Calculated properties

Within DFT-r2SCAN, AgCaGa4 (space group Cmcm, no. 63) is found to have a g(EF) of 0.24 per eV per atom. Within DFT-r2SCAN, Al3PdSc2 (space group P6_3/mmc, no. 194) is found to have a volume-normalized absorption cross section of a small nanosphere in water (400–700 nm) of 19 μm²/μm³ and a volume-normalized absorption cross section of a small nanosphere in water (700–1350 nm) of 5.6 μm²/μm³. Within DFT-r2SCAN, Sc7Ag2Te2 (space group Imm2) is found to have a C44 of 31.7 GPa, a C55 of 38.3 GPa and a C66 of 53.1 GPa. CdGa4NiO8 (space group R3m, no. 160) was studied in r2SCAN+U, where its cell volume per atom equals 10.8 Å³/atom. W2O5 (space group P2/m) was studied in r2SCAN+U (remark: One compound that might be among its lowest competing phases, W8O21 (from the Materials Project, space group Pbam, with 116 atoms in its primitive cell), went uncalculated, so the energy above the hull may be too low), where its ΔE_hull equals 46 meV per atom. Within DFT-r2SCAN, Ta4ZnAlC2 (space group P-6m2) is found to have a shortest Ta–C bond length of 2.16 Å, a shortest Ta–Zn bond length of 2.83 Å and a shortest Ta–Al bond length of 2.86 Å. Within r2SCAN+rVV10, AsBrSe (space group P2_1/m, no. 11) is found to have a hole density-of-states effective mass of 2.6 mₑ, an effective density of states for holes at T = 300 K of 1e+20 cm^-3 and a splitting of the top two valence bands of 0.58 eV. C10H13AgO2S2 (space group P-1) was studied in r2SCAN+rVV10, where its bulk modulus B0 equals 11 GPa.